Calculated properties

orthorhombic HfSi3C4 (space group Amm2)
functional: DFT-PBEsol
directionally averaged hole effective mass (harmonic mean): 1.422 m_e
G_VRH: 88.88 GPa
modulus of elasticity (Hill average): 230.8 GPa
Poisson's ratio (Voigt–Reuss–Hill average): 0.298
aggregate compressional wave velocity V_P: 7.485 km s⁻¹

orthorhombic rhodium monoboride (RhB) (space group Immm)
functional: DFT-PBEsol
electron-phonon interaction constant lambda: 0.649
electronic MFP λ_e (T = 300 K): 3.757 nm

cubic trimanganese silicide (Mn3Si) (space group Pm-3n)
functional: PBEsol+SOC
net spin moment: 0.42 μ_B/atom

cubic GaMg (space group Pm-3m)
functional: PET-OMat-S (machine-learned potential)
volume: 19.5 Å^3/atom
observed: GaMg (I41/a): volume 19.16 Å³/atom (diffraction)

tetragonal GaHg2AgTe4 (space group I-42m), (001) biaxial strain, ε = -1.2%
functional: HSEsol
volume: 31.5 Å^3/atom

orthorhombic NdGeBi (space group Cmcm)
functional: DFT-PBEsol
density ρ: 9.059 g/cm³
average nearest-neighbor distance: 2.958 Å
a-axis length: 4.551 Å
lattice parameter b: 16.52 Å
c-axis lattice parameter: 4.152 Å
avg. NN distance at the Nd site (12 neighbors): 3.348 Å

In (space group I4/mmm), +1% uniaxial strain along [001]
functional: DFT-PBEsol
in-plane ρλ product: 7.490 10⁻¹⁶ Ω m²
ρλ figure of merit for c-axis transport: 6.965 10⁻¹⁶ Ω m²

Ti2Nb5 (space group R-3m)
functional: DFT-PBEsol
electronic density of states near the Fermi level (within about 0.2 eV): 1.529 states/eV per atom
G_VRH: 38.90 GPa
modulus of elasticity (Hill average): 108.1 GPa
elastic stiffness coefficient c11: 217.9 GPa
elastic stiffness coefficient c12: 144.5 GPa
elastic stiffness coefficient c13: 132.0 GPa

hexagonal Ti4N2PSe (space group P-6m2)
functional: vdW-DF3-opt2
electronic density of states near the Fermi level (within about 0.2 eV): 0.384 states/eV per atom

cubic AlTl2LiF6 (space group Fm-3m)
functional: mBJ
directionally averaged hole effective mass (harmonic mean): 2.622 m_e

tetragonal AlZnBO4 (space group I-4), (001) biaxial strain, ε = +1.6%
functional: PET-OMAD-S (machine-learned potential)
volume: 10.3 Å^3/atom

tetragonal magnesium boronitride (Mg3BN3) (space group P4/mmm)
functional: hybrid DFT (HSE06)
computed smallest valence-to-conduction band gap at the same k-point: 1.495 eV